## Ga2 V1 [Fddd, #70]
r2SCAN+rVV10 results
calculated band gap Eg: 0.0 eV

## Cu1 Ga2 In2 O8 Zn1 [Pm, #6]
MS0 results
remark: doubtful: the gap is so narrow that the bands may be crossed or inverted
calculated band gap Eg: 0.0 eV

## MnNi2Ga3 [P4/mmm]
HSE06 results
remark: not the ground state
calculated band gap Eg: 0.0 eV

## Al4 Ir2 Mn1 [R-3m, #166]
HSE12s results
calculated band gap Eg: 0.0 eV

## VTiAs2 [Pmc21]
PBEsol+SOC results
calculated band gap Eg: 0.0 eV

## ordered Cs0.5K0.5AuCl4 [C2, #5], shear strain of +1.5% between the [010] and [001] directions
HSE06 results
calculated band gap Eg: 3.4 eV

## NbS3 [Cmcm]
SG4 results
calculated band gap Eg: 0.0 eV
experiment: NbS3 (type II, P21/m): band gap = 0.38 eV (Peierls (CDW) gap 2Δ, below the Peierls transition, resistivity)

## NiAg2CuIn2 [P3m1], -1.5% biaxial strain in the (0001) plane
OFR2 results
calculated band gap Eg: 0.0 eV

## cubic perovskite TlNiF3, ε_biax = +2% in the (110) plane
PBEsol+DMFT results
calculated band gap Eg: 4.8 eV

## Ga1 In8 Si1 [P1, #1]
GAM results
calculated band gap Eg: 0.0 eV

## S1 Se3 Sn6 Te2 [P3m1, #156], in the unit cell of Ge6SSe3Te2
HSE06 results
calculated band gap Eg: 0.0 eV

## ordered Mg0.125Hg0.5Zn0.375Se [P3m1, #156]
GAM results
remark: doubtful: the gap is so narrow that the bands may be crossed or inverted
calculated band gap Eg: 0.1 eV

## inverse perovskite Ti3InN, under biaxial strain of +2.4% in the (111) plane, other dimensions fixed
HSE06 results
calculated band gap Eg: 0.0 eV

## K2 O5 Sn2 [C2/m, #12]
LDA results
calculated band gap Eg: 1.2 eV

## PbHfO3 [I4/m], at 5 GPa
GW (G0W0 from r2SCAN) results
calculated band gap Eg: 3.2 eV
experiment: PbHfO3 (perovskite, Pbam) at ambient pressure: band gap = 3.4 eV (optical measurement)

## In4 N1 Sb3 [R3m, #160], under 3 GPa
HSE06 results
calculated band gap Eg: 0.0 eV